Calculated properties

| Formula | Symmetry | System | Theory | Remark | Result | experimental value |
|---|---|---|---|---|---|---|
| Au3NbS2Se2 | Cmm2 | - | PET-OMat-S (machine-learned potential) | - | bulk modulus K 34 GPa | - |
| CsPdO6I | P312 | - | SevenNet-l3i5 (machine-learned potential) | without LO-TO splitting | highest optical phonon frequency at Γ 619 cm-1 | - |
| LuAgSe2 | P-421m | - | TASK | - | directionally averaged hole effective mass (harmonic mean) 0.519 m_e | - |
| Hf3Pt2NiSi3 | Imm2 | - | SCAN | - | directionally averaged hole effective mass (harmonic mean) 0.787 m_e | - |
| Co4Ni3Ru | P2/m | - | MACE-MPA-0 (machine-learned potential) | - | lowest q = 0 optical phonon frequency ν_opt (minus sign if imaginary) 97.12 cm-1 | - |
| SrFe2Se6 | P-31m | under 1.5 GPa pressure | LDA | doubtful: the cells may differ in a second way, such as a distortion that only some of them made, so their differences needn't come from the stated change | net magnetic moment μ 0.14 μB per atom | - |
| Sc4TaNbCo6 | I4/mmm | - | r2SCAN | - | transverse elastic wave velocity in the polycrystal 3.142 km/s; Debye characteristic temperature from elastic data 419.5 K | - |
| Zr2FeN | P63/mmc | - | WC | - | net magnetic moment μ 0.20 μB per atom | - |
| HfPdSi | Pnma | -1.5% biaxial strain parallel to (001) | r2SCAN | - | volume per atom 15.7 A^3/atom | unstrained HfPdSi (Pnma): volume 16.05 Å³/atom (diffraction) |
| rhombohedral Ba2BiTaO6 | - | under 2 GPa pressure | HSE06 | - | computed E_g (direct) 3.593 eV; median of the energy distribution of optical transitions 8.688 eV | Ba2BiTaO6 (R-3): band gap 3.2 eV (film, 40 nm, optical absorption) |
| PtReS4 | C2/m | - | rev-vdW-DF2 | without LO-TO splitting | highest optical phonon frequency at Γ 373 cm-1 | - |
| MnPtGa2 | P4/mmm | - | MS2 | not the ground state | DOS near E_F (about ±0.2 eV) 0.408 states/eV per atom; average v_F 4.454 10⁵ m/s; degree of spin polarisation around E_F -35.02 %; largest single-site spin moment (m_max) 2.454 μ_B | - |